## TcPd2PtO6 in Cmmm, orthorhombic
DFT-r2SCAN results
remark: without LO-TO splitting
top optical phonon: 656 cm⁻¹

## Pb5S2Se2Te in R3m, rhombohedral, under uniaxial strain of -1% in the [0001] direction
MACE-MPA-0 (machine-learned potential) results
remark: without LO-TO splitting
top optical phonon: 231 cm⁻¹

## Tl2PdHgBr6 in C2/m
DFT-r2SCAN results
remark: without LO-TO splitting
top optical phonon: 251 cm⁻¹

## Ca3Mn2O5 in Immm
DFT-r2SCAN results
remark: without LO-TO splitting
top optical phonon: 637 cm⁻¹

## AlBP2 in P3m1
DFT-r2SCAN results
remark: without LO-TO splitting
top optical phonon: 734 cm⁻¹

## NbNi2 in Cmcm, orthorhombic, +1.6% (001) biaxial strain
DFT-HSE06 results
remark: without LO-TO splitting
top optical phonon: 242 cm⁻¹

## In2Se in R-3m, on the lattice of In2S
DFT-PBEsol results
remark: without LO-TO splitting
top optical phonon: 154 cm⁻¹

## ZB InP, +1% (110) biaxial strain
DFT-HSE06 results
remark: without LO-TO splitting
top optical phonon: 297 cm⁻¹
expt.: InP (F-43m): highest zone-centre phonon 304 cm⁻¹ (at room temperature, by Raman scattering, on a single crystal)